GGA-PBEsol gives PdRhAl4 (space group P4/mmm) (1 + 1 superlattice) a volume of 16.8 Å³ per atom.
r2SCAN meta-GGA gives monoclinic MoTeSeF (space group #10) (1 + 1 superlattice) (remark: doubtful: the cells may differ in a second way, such as a distortion that only some of them made, so their differences needn't come from the stated change) a formation energy of -0.70 eV per atom.
DFT-LDA predicts that Co (space group Fm-3m) has a density of states within about 0.4 eV of the Fermi level of 1.326 states/eV per atom, a spin polarisation near the Fermi level of -35.16 %, a largest spin moment on one atom of 1.547 μB, a magnetocrystalline anisotropy (positive for an easy axis) of 0.000 meV/atom, a magnetocrystalline anisotropy per volume (positive for an easy axis) of 0.000 MJ/m³ and an orbital moment of the most magnetic element of 0.075 μB. When it is measured, the magnetic anisotropy constant is -0.07 MJ/m³ (fcc, 298 K). When Co (cubic close-packed (fcc), nanocrystalline, Fm-3m) is measured, the ordered moment is 1.8 μB (film, 21.6 nm, for Co, 300 K, SQUID magnetometry).
SevenNet-l3i5 (machine-learned potential) gives Cu3Ag3Al2 (space group P21/m) (2 + 2 superlattice) a bulk modulus of 112 GPa.
HSE06 hybrid DFT predicts that ZnPbBi2 (space group P4/mmm) has a density of states within about 0.4 eV of the Fermi level of 0.455 states/eV per atom.
SCAN gives Heusler NbCo<sub>2</sub>Ga a density of states within about 0.4 eV of the Fermi level of 0.261 states/eV per atom, a spin polarisation near the Fermi level of 66.94 % and a largest spin moment on one atom of 1.165 μB.
r2SCAN meta-GGA predicts that orthorhombic Ta<sub>3</sub>Ti<sub>3</sub>WIr<sub>5</sub> (space group #35) (1 + 1 superlattice) has a mean distance from Ta to its 14 nearest neighbours of 2.962 Å.
PET-OMat-S (machine-learned potential) predicts that orthorhombic PtAuAl (space group #65) (1 + 1 superlattice) has a formation energy of -0.57 eV per atom.
LAK gives orthorhombic cobalt monosilicide (CoSi) (space group #62) a density of states within about 0.4 eV of the Fermi level of 0.438 states/eV per atom.
PET-OMat-S (machine-learned potential) gives rhombohedral Ta<sub>2</sub>Nb<sub>2</sub>C<sub>3</sub> (space group #160) (4 + 4 superlattice) a formation energy of -0.61 eV per atom.
PET-OMat-S (machine-learned potential) predicts that Nb6GeSb (space group P-4m2) (2 + 2 superlattice) has a volume of 18.1 Å³ per atom.
r2SCAN meta-GGA predicts that orthorhombic Au<sub>2</sub>Zn<sub>3</sub>Cu<sub>3</sub> (space group #59) (2 + 2 superlattice) has a mean distance from Zn to its 12 nearest neighbours of 2.725 Å.